Simulation summary

## (100) SnHfO₄ surface in C2/m, no. 12, slab thickness = 15.8 Å
DFT (r2SCAN) results
surface formation energy: 1.37 J/m²

## TiNiSi2 in Pmn21, (100) surface, 3.8 Å film
RPBE results
density of states within about 0.2 eV of the Fermi energy: 0.577 states/eV per atom

## anhydrite (CaSO₄) in Cmcm, no. 63, neutral point defect V_O (site 2 of 2), 36-atom supercell, elemental reference states
DFT-LDA results
remark: doubtful: it includes the strain energy of another functional's geometry
energy of formation: 3.36 eV

## cubic GeTe in Fm-3m, (100) surface, 12.0 Å film
DFT (r2SCAN) results
remark: doubtful: it includes the strain energy of another functional's geometry
surface formation energy: 0.13 J/m²

## ordered Zr₀.₂₅Ti₀.₇₅Si₂ in Amm2, no. 38, neutral point defect Zr_Ti (site 1 of 2), supercell of 36 atoms
DFT (PBEsol) results
density of states within about 0.4 eV of the Fermi energy: 0.281 states/eV per atom

## InNiZr₂Zn in Cmmm, no. 65
DFT (PBE) results
a-axis length: 10.27 Å
b: 10.39 Å
unit-cell parameter c: 3.457 Å
mass density: 7.586 g/cc
average nearest-neighbor distance: 2.636 Å
average distance d_avg from Ni to the 9 nearest atoms: 2.706 Å

## Hf₇Ba₂O₁₆ in R3̄, no. 148, neutral point defect V_O (site 3 of 4), supercell of 25 atoms
optB88-vdW results
calculated width of the largest electronic gap close to E_F: 2.249 eV
calculated E_gap (HOMO-LUMO): 1.046 eV

## AuPTeI in Pmc2₁, no. 26
DFT (PBEsol) results
remark: doubtful: the cell and its end members may not have kept one structure
energy of mixing ΔE_mix (reference states: AuTe₂I and AuP₂I, both in space group Pmma): 24.05 meV per atom

## gamma-FeNaO₂, point defect Ni_Fe, site fraction 1/8
DFT (r2SCAN) results
a-axis length: 5.518 Å
unit-cell parameter c: 7.162 Å
average bond length at the dopant site (4 nearest neighbors): 1.844 Å
ΔV/V (per-atom volumes): -0.625 %

## AlInCu₂O₄ in C2/m, no. 12
DFT (PBEsol) results
bulk elastic modulus: 158 GPa

## η-Fe₂C
DFT (PBEsol) results
net spin moment: 0.99 Bohr magnetons per atom
experiment: Fe2C (ε): saturation moment per atom 1.15 μB

## MnBi in P63/mmc
DFT (PBE) results
density of states within about 0.2 eV of the Fermi energy: 0.488 states/eV per atom
mean magnitude of the group velocity on the Fermi surface: 5.443 10⁵ m/s
spin polarisation of the electronic states near the Fermi level: 5.91 %
largest atomic spin magnetic moment: 3.412 μB
experiment: ordered moment 3.5 μB (single crystal, for Mn, 300 K, single-crystal neutron diffraction)